Computed values

When orthorhombic Cu2Zn4Si2O9 (Cmc21, no. 36) is calculated with DFT (r2SCAN), the magnetization M is 0.00 μ_B/atom.
We ran DFT (r2SCAN) on tetragonal SmBe2Si2 (I4/mmm, no. 139) and found that its D_calc is 4.90 g/cc, its energy relative to competing phases is 105 meV/atom and its density of states at the Fermi level is 0.35 per eV per atom.
We ran r²SCAN+rVV10 on Cs3Ta6Sn2Sb8 (R-3m) and found that its cell volume per atom is 29.8 Å³/atom.
Experimentally, LaNbO4 (C2/c) has a volume of 13.95 Å³/atom (diffraction). When fergusonite LaNbO4 (C2/c) is calculated with DFT (r2SCAN), the cell volume per atom is 14.0 Å³/atom.
Experimentally, W (Im-3m) has a mean surface energy of 2.9 J/m² (crystal-vapour). When the (210) surface of W (Pm-3n) is calculated with DFT (PBE), the specific surface energy is 3.45 J/m2.
We ran r²SCAN+rVV10 on trigonal CsCe2As3 (P-3m1, no. 164) and found that its D_calc is 5.66 g/cc and its atomization energy per atom is 4.31 eV/atom.
When SiGeO4 with the LAU topology and 12 CF2 bridges is calculated with PBE-D4, the bulk modulus B is 27.1 GPa, the static dielectric constant is 4.64 and the D_calc is 2.71 g/cc.
We ran r²SCAN+rVV10 on the (101) surface of Yb4Sb2O (I4/mmm) and found that its specific surface energy is 1.27 J/m2.
When monoclinic MnOCl (P21/m, no. 11) is calculated with r²SCAN+rVV10, the D_calc is 3.58 g/cc, the energy relative to competing phases is 52 meV/atom and the atomization energy per atom is 4.36 eV/atom.
When rhombohedral Zn2GaAl3O8 (R-3m, no. 166) is calculated with DD-r²SCANH with spin-orbit coupling, the computed bandgap is 7.16 eV.
We ran PET-MAD corrected by r²SCAN+U, by classical dynamics on cubic Sr2CoTaO6 (Fm-3m, no. 225) (element: O, temperature: 1200, vacancies: 2) (remark: an upper limit) and found that its log₁₀ of the oxygen self-diffusion coefficient (or its upper limit) from molecular dynamics with a DFT-corrected interatomic potential at 1200 K with 2% of O sites vacant is -7.22 cm²/s and its log σ_ion (or upper bound) for O at T = 1200 K and 2% O-site vacancy concentration is -1.75 log₁₀ of S/cm.
When AlN: AlN with 1 Ge added, and 1 Al and 2 N removed, in charge state −1, structure f6050c is calculated with PBEsol, the E − E_initial is -1.60 eV.
We ran DFT (r2SCAN) on cubic ScAu2Ga (Fm-3m, no. 225) and found that its ΔEf is -0.63 eV/atom.
When triclinic RuB4S4 (P1, no. 1) is calculated with DFT (r2SCAN), the bulk elastic modulus is 138 GPa.
We ran DFT (r2SCAN) on hexagonal BaLa2Cu6 (P6/mmm, no. 191) and found that its ΔEf is -0.12 eV/atom.
We ran DFT (r2SCAN) on monoclinic ThCu5Sb (P21/m, no. 11) and found that its D_calc is 9.59 g/cc, its energy relative to competing phases is 126 meV/atom, its atomization energy per atom is 4.18 eV/atom and its density of states at the Fermi level is 0.42 per eV per atom.
When orthorhombic CaSbO2I (Cmcm, no. 63) is calculated with DFT (PBEsol), the magnetization M is 0.00 μ_B/atom.
We ran r²SCAN+rVV10 on tetragonal SrZr2TeS3 (I4/mmm, no. 139) and found that its D_calc is 4.74 g/cc, its energy relative to competing phases is 66 meV/atom, its atomization energy per atom is 5.53 eV/atom and its density of states at the Fermi level is 0.19 per eV per atom.
We ran DFT (r2SCAN) on monoclinic CsMoO3(OH) (P21/c, no. 14) and found that its cell volume per atom is 18.3 Å³/atom.
We ran HSE06, with the vacuum from r²SCAN+rVV10 on a (0 0 1)-oriented orthorhombic ZrNF surface (Pmmn, no. 59) and found that its ionization energy of the lowest-energy surface (HSE06) is 6.38 eV and its EA (HSE06) is 3.19 eV.
We ran DFT (r2SCAN) on the (11-20) surface of Y5Sn3 (P63/mcm) and found that its specific surface energy is 1.32 J/m2.
We ran r²SCAN+rVV10 on cubic Hg3S2F2 (I213, no. 199) and found that its magnetization M is 0.00 μ_B/atom.
We ran DFT (r2SCAN) on a (1 1 1)-oriented tetragonal Pt5PbP surface (P4/mmm, no. 123) and found that its specific surface energy is 1.02 J/m2.
When calcite-type GaBO3 (R-3c) is calculated with DFT (r2SCAN), the hydrogenic donor ionization energy ED is 125.06 meV, the effective donor Bohr radius aD is 5.9 Å and the static dielectric constant for point-charge screening is 9.9.